[HISS+SOC] wurtzite cadmium sulphide (P6_3mc, No. 186), uniaxial strain ε = -1.5% along [1-100]: V/N = 24.9 Å^3/atom [measured: unstrained CdS (P63mc): volume = 25.12 Å³/atom (diffraction)]
[DFT (PBEsol)] LiTaIrAl (F-43m): V/N = 14.2 Å^3/atom
[LDA (VWN)] Pt3GeSi2 (C222, No. 21), keeping the Pt3PdSi2 lattice: calculated band-gap energy = 0.00 eV
[r2SCAN meta-GGA] TaNbN (P-3m1, No. 164): enthalpy of formation = -0.92 eV/atom
[HSE06 hybrid DFT] MgYSiGe2 (P3m1, No. 156): calculated band-gap energy = 0.00 eV
[DFT-LDA] Y3AlO (Pm-3m, No. 221): V/N = 19.7 Å^3/atom
[PBEsol+DMFT] L10 VIr (P4/mmm, No. 123): maximum PM-phase persistent d-shell moment = 0.319 μ_B, largest instantaneous d-shell moment m_inst = 1.866 μ_B, quasi-particle mass in units of the bare band mass = 1.272
[DFT (PBEsol)] CsMgZn3Bi3 (Pmm2, No. 25): V/N = 29.6 Å^3/atom
[r2SCAN meta-GGA] CaGeTe2 (R-3m, No. 166): enthalpy of formation = -0.89 eV/atom
[DFT (PBEsol)] Cd3Ga2 (P-3m1, No. 164), keeping the Ag3Ga2 lattice: mean NN distance = 2.595 Å, mean first-shell distance at the Cd site = 2.850 Å
[r2SCAN+rVV10+SOC] IrRhZnSi (F-43m): calculated band-gap energy = 0.00 eV
[DFT (PBEsol)] ZrZnSn2 (P4/mmm, No. 123): enthalpy of formation = -0.24 eV/atom
[DFT (PBEsol)] AuZn5 (P-62m), -1.5% biaxial strain in the (0001) plane, other dimensions held: lowest zone-centre optic mode frequency (negative when imaginary) = 89.61 cm⁻¹
[MS2] TiGe (Imm2, No. 44), keeping the SnGe lattice: density of states within about 0.2 eV of the Fermi energy = 0.401 states/eV per atom, spin polarisation near the Fermi level = 42.29 %, largest atomic spin magnetic moment = 1.366 μ_B
[PET-OMAD-S (machine-learned potential)] Al4PAs2Sb (R3m): V/N = 23.6 Å^3/atom
[DFT (PBEsol)] MgScCuSn (F-43m, No. 216), keeping the MgScPdSn lattice (remark: doubtful): density of states within about 0.2 eV of the Fermi energy = 0.380 states/eV per atom, average Fermi velocity = 4.557 10⁵ m/s
[r2SCAN+rVV10] Mg2PtO4 (Pbam, No. 55): average electron effective mass = 0.83 m₀
[r2SCAN meta-GGA] LiNbO3-type zinc metastannate, uniaxial strain ε = +0.75% along [0001]: a-axis lattice constant = 5.260 Å, lattice parameter c = 14.13 Å, theoretical density = 6.832 g/cm³, mean NN distance = 2.003 Å, shortest Sn–neighbor distance in the first coordination shell = 2.045 Å, longest Sn bond length in the first coordination shell = 2.102 Å [measured: unstrained ZnSnO3 (R3c): a = 5.262, c = 14.003 Å (powder)]
[r2SCAN+D3(BJ)] Sn3SSe3Te2 (P3m1): density of states within about 0.2 eV of the Fermi energy = 0.198 states/eV per atom
[DFT (PBEsol)] Ga3P2As (C222, No. 21) (remark: without LO-TO splitting): highest Γ-point phonon frequency = 365 cm⁻¹
[HSE06 hybrid DFT] Ni6SiSb (P4/mmm, No. 123): V/N = 11.4 Å^3/atom
[HSE06 hybrid DFT] TiTaW4 (Cmmm, No. 65): V/N = 16.1 Å^3/atom
[DFT (PBEsol)] CsAuCdTe2 (Cmme, No. 67) (remark: doubtful): average electron effective mass = 0.38 m₀
[HSE06 hybrid DFT] RhPtO2 (R-3m): calculated band-gap energy = 0.00 eV
[r2SCAN-L] Lu2Ni2Al (Immm): density of states within about 0.2 eV of the Fermi energy = 0.622 states/eV per atom
[r2SCAN meta-GGA] GaAl3As2P2 (P3m1, No. 156): enthalpy of formation = -0.63 eV/atom
[HSE06 hybrid DFT] 2H-YCuO2, uniaxial strain ε = -1.6% along [0001]: V/N = 15.2 Å^3/atom
[B3PW91] PdP2 (C2/c), -2.4% uniaxial strain along [001], other dimensions held: calculated Eg (direct) = 1.854 eV
[DFT (PBEsol)] K2PbHfTe4 (P2/m, No. 10): lowest zone-centre optic mode frequency (negative when imaginary) = 34.79 cm⁻¹
[r2SCAN+D3(BJ)-ATM] beta-indium monoselenide, uniaxial strain ε = -1% along [1-100]: V/N = 29.7 Å^3/atom
[PBE0] NaHS (sodium hydrogen sulfide) (I4/m, No. 87), ε_biax = +2.4% in the (001) plane, all other strains zero: calculated Eg (direct) = 4.631 eV
[EAM (force field)] NiAu3 (P4/mmm, No. 123), (001) plane strained biaxially by -3%: elastic strain energy = 8.530 meV/atom, average in-plane normal stress (+ tensile, − compressive) = -3.252 GPa